formula & symmetry & system & lab value & functional & remark & result \\
\hline
rock salt SrSe & Fm-3m, no. 225 & - & - & DFT-r2SCAN & - & electron effective mass 0.39 m_e \\
AgBiS & Pnma, no. 62 & (0 1 0) slab, 4.4 Å thick film & - & HSEsol & - & ionization potential 5.50 eV \\
FeNiB$_{2}$ & Amm2, no. 38 & (0 1 0) slab, 4.3 Å thick film & - & DFT-PBEsol & - & density of states within about 0.2 eV of the Fermi level 0.753 states/eV per atom; spin polarisation near the Fermi level -24.89 %; largest spin moment on one atom 1.766 μB \\
NiCu$_{2}$Al$_{4}$ & R3m, no. 160 & (11-20) slab, 6.9 Å thick film & - & DFT-PBE & - & work function 4.18 eV \\
Nb$_{5}$C$_{2}$N$_{3}$ & P-6m2, no. 187 & - & - & DFT-r2SCAN & - & density of states within about 0.4 eV of the Fermi level 0.409 states/eV per atom \\
rock salt NbC & Fm-3m, no. 225 & (0 0 1) slab, 8.9 Å thick film & - & DFT-PBE & - & density of states within about 0.2 eV of the Fermi level 0.393 states/eV per atom \\
Li2ScAg2 & C2/m & neutral Sc vacancy, 30-atom cell & - & DFT-PBEsol & - & density of states within about 0.4 eV of the Fermi level 0.502 states/eV per atom \\
BiSb & P2$_{1}$/m, no. 11 & (0 1 0) slab, 11.2 Å thick film & - & DFT-PBE & - & ionization potential 4.46 eV \\
rock salt AgCl & - & - & formation enthalpy -127.07 kJ/mol (cerargyrite, 298 K) & DFT-PBE & - & formation energy -0.44 eV/atom \\
In$_{4}$Ga$_{2}$P$_{3}$Sb$_{3}$ & Pmm2, no. 25 & Si atom occupying a Sb lattice site (site 1 of 3), 1 out of 6 & - & DFT-PBEsol & - & lattice constant a 4.155 Å; lattice constant b 4.268 Å; lattice constant c 18.35 Å; mean distance from the doped site to its 4 nearest neighbours 2.558 Å; change in volume per atom -2.576 % \\
Ta5NbO15 & P1 & - & - & DFT-r2SCAN & - & hole mass (harmonic mean over directions) 2.223 m_e; energy of mixing from Ta2O5 and Nb2O5 in the Cm structure 2.062 meV/atom \\
W & Im-3m & Ni substituting for W, 1 in 32 & - & DFT-PBEsol & doubtful & substitution energy 1.14 eV \\
InSb & - & (110)-oriented film, ~9 Å thick, outermost Sb replaced by As & - & PBE0@PBE & - & electron affinity 3.56 eV \\
Sr2PdPt3 & R-3m & - & - & AM05 & doubtful: it includes the strain energy of another functional's geometry & energy of mixing from SrPt2 and SrPd2 in the Fd-3m structure -4.282 meV/atom \\
MgCdCl2Br2 & Cm & sheet, 1 layer & - & PET-OMAD-S+D3(BJ) (machine-learned potential) & - & formation energy -1.43 eV/atom \\
Y$_{2}$AlSi$_{2}$ & Immm, no. 71 & (1 0 0) slab, 12.2 Å thick film & - & DFT-r2SCAN & - & surface energy 1.49 J/m2 \\
NiIrGeSi & Pmm2 & - & - & PW91 & - & density of states within about 0.4 eV of the Fermi level 0.318 states/eV per atom \\
monoclinic AlGaO$_{3}$ & C2/m, no. 12 & - & - & DFT-PBE & - & lattice constant a 11.02 Å; lattice constant b 2.978 Å; lattice constant c 6.204 Å; density 4.906 g/cm³; mean distance to the nearest neighbour 1.847 Å; β of the conventional cell 105.7 ° \\
FeCo$_{2}$NiB$_{2}$ & Cm, no. 8 & - & - & PET-OMat-S (machine-learned potential) & - & bulk modulus 255 GPa \\
CrMnTe$_{2}$ & P4/mmm, no. 123 & (1 1 0) slab, 11.5 Å thick film & - & DFT-PBE & - & mean distance to the nearest neighbour 2.805 Å; distance between the film's outermost nuclei 8.943 Å; shortest distance between two atoms 2.749 Å \\
2H-WTe$_{2}$ & - & - & - & HSE06@PBE & doubtful: the step to a band edge, which was taken from another method's bands, may not hold here & theoretical smallest direct gap 1.441 eV \\
FeB-type YNi & - & - & volume 20.34 Å³/atom (diffraction) & DFT-PBEsol & - & volume 19.3 Å³/atom \\
LiCuHf$_{2}$Se$_{5}$ & Cmcm, no. 63 & atomically thin sheet, 1-layer & - & MACE-MPA-0+D3(BJ) (machine-learned potential) & - & cleavage energy 0.64 J/m2 \\
InGaAlSb3 & Imm2 & Ge substituting for Sb (next to 2 Ga and 2 In), 16.7% Ge & - & DFT-r2SCAN & - & theoretical widest gap near the Fermi level 0.595 eV; theoretical gap between filled and empty levels 0.000 eV \\